{"formula": "Ba2Mn2AlIn5 intermetallic", "sg": "I4/mmm, no. 139", "xc": "DFT-r2SCAN", "remark": "not the ground state", "volume [Å³ per atom]": 26.9}
{"formula": "HoAu2 intermetallic", "sg": "I4/mmm, no. 139", "xc": "DFT-PBEsol", "volume [Å³ per atom]": 20.4, "observed": "volume = 20.15 Å³/atom (diffraction)"}
{"formula": "francium telluride (Fr2Te3)", "sg": "Cmc21, no. 36", "xc": "r2SCAN+D4", "volume [Å³ per atom]": 47.7}
{"formula": "FeCo3Ni3 intermetallic", "sg": "P63/m, no. 176", "xc": "SevenNet-0 (machine-learned potential)", "volume [Å³ per atom]": 10.9}
{"formula": "magnesium palladium silver silicide (Mg4PdAg2Si)", "sg": "C2/m, no. 12", "xc": "PET-OMAD-S (machine-learned potential)", "volume [Å³ per atom]": 17.0}
{"formula": "TiAgAl2 intermetallic", "sg": "I-4m2, no. 119", "xc": "EAM (force field)", "remark": "doubtful: it relaxed to a cell whose proportions differ from the given one's by over 8%", "volume [Å³ per atom]": 17.3}
{"formula": "TiAuAl intermetallic", "sg": "Cmcm, no. 63", "xc": "DFT-r2SCAN", "volume [Å³ per atom]": 16.2}
{"formula": "Hf4Ta3C7", "sg": "C2/m", "xc": "rev-vdW-DF2", "volume [Å³ per atom]": 11.7}
{"formula": "LaCuGa3 intermetallic", "sg": "Fmm2, no. 42", "xc": "DFT-HSE06", "volume [Å³ per atom]": 19.3, "observed": "LaCuGa3 (I4mm): volume = 19.17 Å³/atom (293 K, diffraction)"}
{"formula": "yttrium bismuth vanadium oxide (YBiV2O8)", "sg": "I-4m2, no. 119", "xc": "DFT-r2SCAN", "volume [Å³ per atom]": 13.8}
{"formula": "rubidium platinum fluoride (RbPtF6)", "sg": "R-3m, no. 166", "xc": "DFT-PBEsol", "volume [Å³ per atom]": 16.4}
{"formula": "MnPdCo3Ni3 intermetallic", "sg": "Pm, no. 6", "xc": "DFT-r2SCAN", "volume [Å³ per atom]": 11.7}